tetragonal PdCoSi (space group P4/nmm, #129), (100) facet, slab thickness = 14.0 Å; r2SCAN+rVV10; magnetic moment 0.14 μB/atom
cubic AlLiSi (space group F-43m, #216), Si-site Ge, on 1 of 16 sublattice sites; N12; substitution energy -0.04 eV
orthorhombic ordered CdSe0.5Te0.5 (space group Pmc21, #26), (010) facet, slab thickness = 7.7 Å; HSE; calculated band gap 1.78 eV
Hf3Ru2Ir (space group P4/mmm), neutral Ru-on-Ir antisite, 24-atom cell; r2SCAN-L; density of states within about 0.4 eV of the Fermi level 0.508 states/eV per atom
tetragonal SnNi14Mn (space group P4/mmm, #123); SOGGA; density of states within about 0.4 eV of the Fermi level 1.379 states/eV per atom; spin polarisation near the Fermi level -40.25 %; largest spin moment on one atom 3.194 μB
tetragonal Ga4Zn3PtCa2 (space group P-4m2, #115), Ca-site Zr, on 1 of 8 sublattice sites; GGA-PBEsol; density of states within about 0.4 eV of the Fermi level 0.407 states/eV per atom
cubic Co4MnTi (space group F-43m, #216); PBEsol+DMFT; largest lasting moment of a d shell in the paramagnet 3.656 μB; largest instantaneous moment of a d shell 3.792 μB
rhombohedral Mn2MgF6 (space group R-3, #148), (0001) facet, slab thickness = 20.3 Å; TM (remark: doubtful: the cell's symmetry or starting geometry may have kept it from a lower structure); ionization potential 6.35 eV
monoclinic Sn3Pt7 (space group C2/m, #12), (100) facet, slab thickness = 15.2 Å; rMS-RPBEl; work function 4.30 eV
triclinic In2Pt2Sr (space group P-1, #2); optB88-vdW; density of states within about 0.4 eV of the Fermi level 0.482 states/eV per atom
tetragonal In4CuPd (space group I422, #97), neutral Cu vacancy defect, 24-site supercell; HSE; density of states within about 0.4 eV of the Fermi level 0.359 states/eV per atom
SrCo3B2 (space group P6/mmm), neutral Sr vacancy, 36-atom cell; r²SCAN; mean outward shift of the defect site's first shell of neighbours -0.048 Å; largest shift of a host atom 0.664 Å
Y3PdAg2 (space group P-3m1), Pt substituting for Pd, 1 in 6; GGA-PBEsol; density of states within about 0.4 eV of the Fermi level 0.713 states/eV per atom
Ag2ZnF5 (space group Cmcm), (001) surface, 15.9 Å film; HISS; calculated band gap 0.00 eV
trigonal ZnMo2 (space group P-3m1, #164); GGA-PBEsol; formation energy 0.08 eV/atom
tetragonal Rh2RuZr3 (space group P4/mmm, #123), Ru-site Pd, on 1 of 4 sublattice sites; HSE; density of states within about 0.4 eV of the Fermi level 0.631 states/eV per atom
tetragonal CoTl3Cl5 (space group I4/mcm, #140), neutral Tl vacancy defect (10-fold site), 36-site supercell; HSE (remark: doubtful: the cell's symmetry or starting geometry may have kept it from a lower structure); calculated widest gap near the Fermi level 3.326 eV; largest spin moment on one atom 2.645 μB; calculated gap between filled and empty levels 0.000 eV
monoclinic ordered Ga0.75Al0.25As (space group Cm, #8), As-site Se (site 1 of 4), dopant: Se, 6.25%; r²SCAN; calculated widest gap near the Fermi level 1.005 eV; calculated gap between filled and empty levels 0.000 eV [measured: Ga0.75Al0.25As (alloy, F-43m): band gap 1.81 eV (film, 300 K, direct, reflectivity)]
CoSe2, (100) film, about 9 Å thick; GGA-PBEsol; density of states within about 0.2 eV of the Fermi level 0.614 states/eV per atom
cubic InCu2Er (space group Fm-3m, #225); MACE-MPA-0 (machine-learned potential); volume 18.3 Å³/atom [measured: volume 17.58 Å³/atom (diffraction)]
orthorhombic MgB4 (space group Pnma, #62), B-site Cl (5-fold site), on 1 of 32 sublattice sites; GGA-PBEsol; lattice constant a 5.549 Å; lattice constant b 4.395 Å; lattice constant c 7.518 Å; mean distance from the doped site to its 5 nearest neighbours 2.258 Å; change in volume per atom 3.736 %
AlB2-type ScB2 (space group P6/mmm), Sr substituting for Sc, 12.5% Sr; HSE; density of states within about 0.4 eV of the Fermi level 0.224 states/eV per atom
Zr2HfS3Se3, two-dimensional crystal; HSEsol (remark: doubtful); electron affinity 4.91 eV
orthorhombic CoMgAs (space group Pnma, #62), (010) facet, slab thickness = 5.9 Å; DFT-LDA (remark: doubtful: it includes the strain energy of another functional's geometry); surface energy 1.38 J/m2